Calculated properties

With r²SCAN+rVV10, we obtain for orthorhombic SrAuTeF (Cmme) a D_calc of 7.72 g cm⁻³, a signed distance to the hull of all other phases (positive above) of 48 meV/atom and a cohesive energy E_c of 4.37 eV atom⁻¹.
Calculations on orthorhombic AgMn2O4 (Imma) with r²SCAN+U yield a D_calc of 5.78 g cm⁻³ and a signed distance to the hull of all other phases (positive above) of 72 meV/atom.
With PBEsol+DMFT at 600 K, paramagnetic, we obtain for hexagonal AgVCl3 (P6_3/mmc) (double counting: following, kelvin: 600) a PM-phase electronic gap within DMFT of 0.6 eV, a max. long-lived local moment m_z (DMFT, PM phase) of 2.9 Bohr magnetons and a largest equal-time local moment along one axis in DMFT of 3.02 Bohr magnetons.
Calculations on tetragonal Fe2O3 (P4_2/m) with r²SCAN+U yield a volume of 15.9 Å³ per atom. Measurements on Fe2O3 (R-3c) find a volume of 10.06 Å³/atom (diffraction).
With r²SCAN+rVV10, we obtain for cubic KPbCl3 (Pm-3m) a heat of formation of -1.66 eV atom⁻¹.
Calculations on kalicinite (KHCO3) with r2SCAN yield an ε_elec from r2SCAN of 2.24.
With HSE06, we obtain for triclinic Cs4Fe2S5 (P-1) a theoretical E_g^dir of 2.85 eV.
With PBE, we obtain for cubic BaTe (Pm-3m) a magnetization M of 0.00 μ_B/atom.
With PBE, we obtain for tetragonal KInTe2 (I4/mcm) a volume of 36.2 Å³ per atom. Measurements on it find a volume of 33.78 Å³/atom (296 K, diffraction).
Calculations on orthorhombic FeCo2NiB4 (Pmm2) with r2SCAN yield a largest atomic magnetic moment of 1.39 Bohr magnetons, a magnetization of 0.20 T, a magnitude of the spin polarisation P at the Fermi energy of 31 % and an E(lowest non-FM order) − E(FM) of 2 meV per magnetic atom.
With r²SCAN linear response, we obtain for orthorhombic RbMnFeF6 (Pmmm) a width of the magnon spectrum calculated by linear response of 70 meV, a Weiss temperature from linear-response exchange parameters of -525 K and a linear-response magnon speed of 23.0 km/s.
Calculations on trigonal NaPbFe2O6 (P312) with r2SCAN yield a D_calc of 5.19 g cm⁻³, a signed distance to the hull of all other phases (positive above) of 119 meV/atom and a cohesive energy E_c of 4.36 eV atom⁻¹.